DFT results

Calculations on ferroelectric lithium niobate [R3c, #161] with GW (G0W0 from PBEsol) yield a calculated E$_g$ (direct) of 5.312 eV. When it is measured, the smallest direct gap is 3.9 eV (single crystal, 298 K, direct transition). With HISS, we obtain for orthorhombic Cu$_2$SiTe$_3$ [Imm2, #44] (remark: doubtful) a calculated E$_g$ (direct) of 0.460 eV. With r2SCAN0, we obtain for tetragonal Sc$_3$InN$_4$ [I4/mmm, #139] (+2% uniaxial strain along [001]) a calculated E$_g$ (direct) of 2.814 eV. Calculations on tetragonal Pt$_2$SSe [P$\bar{4}$m2, #115] (-1% uniaxial strain along [110]) with r2SCANh yield a calculated E$_g$ (direct) of 1.222 eV. With HSE12s, we obtain for cubic barium hexafluoropalladate [Fm$\bar{3}$m, #225] a calculated E$_g$ (direct) of 5.319 eV, a directional harmonic mean hole mass ⟨1/m$_h$*⟩⁻¹ of 7.992 m₀, an isotropic shear modulus μ (Hill approximation) of 15.17 GPa, a VRH Young's modulus of 40.87 GPa, an elastic modulus C$_{11}$ of 111.0 GPa and an elastic modulus C$_{12}$ of 11.24 GPa. With GGA-PBEsol, we obtain for tetragonal Al$_4$PSb$_3$ [P$\bar{4}$m2, #115] (on the lattice of Ga4PSb3) a calculated E$_g$ (direct) of 0.726 eV. With GLLB-SC, we obtain for tetragonal Ba$_4$SSe$_3$ [P4/mmm, #123] (on the lattice of Sr4SSe3) a calculated E$_g$ (direct) of 3.242 eV. With HSE, we obtain for trigonal LaAgCdP$_2$ [P3m1, #156] (on the lattice of LaAgCdAs2) a calculated E$_g$ (direct) of 1.340 eV. Calculations on rhombohedral GaAlSb$_2$ [R3m, #160] (at 4 GPa) with HSE yield a calculated E$_g$ (direct) of 1.290 eV. With DD-r2SCANH, we obtain for monoclinic CaPb$_2$WO$_6$ [C2/m, #12] a calculated E$_g$ (direct) of 4.028 eV. Calculations on Cs2Pt [Fm-3m] with TASK yield a calculated E$_g$ (direct) of 2.546 eV. Calculations on GeSiCSn [Cc] (at 5 GPa) with HSE yield a calculated E$_g$ (direct) of 0.466 eV. Calculations on Na4CuNCl2 [Immm] with HSE12s yield a calculated E$_g$ (direct) of 2.680 eV. Calculations on MgCd2SeSTe [Cm, monoclinic] with RS-DDH yield a calculated E$_g$ (direct) of 2.166 eV. With GW (G0W0 from HSE06), we obtain for cubic TaIrSi [F$\bar{4}$3m, #216] (-2.25% biaxial strain in the (001) plane) a calculated E$_g$ (direct) of 1.882 eV. Calculations on tetragonal Zn$_2$AlPN$_4$ [I$\bar{4}$, #82] with GGA-PBEsol yield a calculated E$_g$ (direct) of 3.475 eV. With HSE, we obtain for tetragonal Ga$_2$SiTe [I$\bar{4}$2d, #122] (-2% uniaxial strain along [001]) a calculated E$_g$ (direct) of 1.492 eV. With EV93, we obtain for CaAlGa3O7 [P1] a calculated E$_g$ (direct) of 3.533 eV. Calculations on monoclinic YScIn$_2$N$_4$ [P2/m, #10] (+2.4% biaxial strain in the (001) plane) with r2SCAN0 yield a calculated E$_g$ (direct) of 3.754 eV. With r²SCAN, we obtain for rhombohedral MgZnO$_2$ [R3m, #160] (at 10 GPa) a calculated E$_g$ (direct) of 2.375 eV. Measurements on MgZnO2 (alloy, P63mc) find a band gap of 4.5 eV (film). Calculations on triclinic AgTeO [P1, #1] (-3% biaxial strain in the (001) plane) with HSE yield a calculated E$_g$ (direct) of 1.590 eV. Calculations on Ca3ZnO4 [Cmmm] (-0.8% uniaxial strain along [001]) with DD-RSH-CAM yield a calculated E$_g$ (direct) of 6.149 eV. With HSE, we obtain for tetragonal Zn$_4$SeSPo$_2$ [I$\bar{4}$, #82] a calculated E$_g$ (direct) of 1.237 eV. Calculations on trigonal InAl$_3$As$_3$Sb [P3m1, #156] with BEEF-vdW yield a calculated E$_g$ (direct) of 0.268 eV.